DFT results

Within WC, orthorhombic Ge$_{3}$S$_{2}$Se [Immm, #71] (remark: doubtful: it includes the strain energy of another functional's geometry) is found to have a heat of formation of -0.27 eV/atom. tetragonal VW$_{3}$GeSi$_{7}$ [P4mm, #99] was studied in PET-MAD-S 1.6 (machine-learned potential), where its heat of formation equals -0.28 eV/atom. In the lab, AgSbS2 (phase not stated) shows a formation enthalpy of -103 kJ/mol (298 K, EMF). orthorhombic AgSbS$_{2}$ (silver antimony sulfide) [Pnma, #62] was studied in r2SCAN+D3(BJ)-ATM, where its heat of formation equals -0.30 eV/atom. hexagonal Cd$_{3}$MgB$_{8}$ [P6/mmm, #191] was studied in vdW-DF-cx (remark: doubtful: it includes the strain energy of another functional's geometry), where its heat of formation equals 0.34 eV/atom. Experimentally, TaPd3 (I4/mmm) has a formation enthalpy of -144.4 kJ/mol (direct synthesis calorimetry at 1473 K). Within N12, D022 TaPd3 [I4/mmm] is found to have a heat of formation of -0.45 eV/atom. Within DFT (LDA), HgSnBiSb [I212121] is found to have a heat of formation of 0.09 eV/atom. monoclinic SnCaBa$_{2}$Se$_{3}$S [Pm, #6] was studied in PET-MAD-S 1.6 (machine-learned potential), where its heat of formation equals -1.86 eV/atom. Ba2CoZnN [P4/mmm] was studied in SevenNet-l3i5 (machine-learned potential), where its heat of formation equals -0.30 eV/atom. Within RPA@r2SCAN, NbSi [Fm-3m] is found to have a heat of formation of -0.17 eV/atom. orthorhombic Ru$_{2}$C [Pnnm, #58] was studied in r2SCAN+SOC, where its heat of formation equals 0.30 eV/atom. Within PET-OMat-S+D3(BJ) (machine-learned potential), trigonal Ga$_{4}$In$_{2}$As$_{3}$Sb$_{3}$ [P3m1, #156] is found to have a heat of formation of -0.14 eV/atom. Within SCAN+rVV10, tetragonal Al$_{4}$AsS$_{3}$ [I4/mmm, #139] is found to have a heat of formation of -0.60 eV/atom. Within DFT (r2SCAN), rhombohedral Sn$_{4}$Au$_{2}$Pd [R-3m, #166] is found to have a heat of formation of -0.19 eV/atom. Within PET-OMat-S (machine-learned potential), cubic Ni$_{4}$PdCr [F-43m, #216] (remark: not the ground state) is found to have a heat of formation of 0.08 eV/atom. hexagonal ZnCaGe [P6$_{3}$/mmc, #194] was studied in DFT (r2SCAN), where its heat of formation equals -0.62 eV/atom. tetragonal AlPt$_{6}$Zr [P4/mmm, #123] was studied in DFT-PBEsol, where its heat of formation equals -0.90 eV/atom.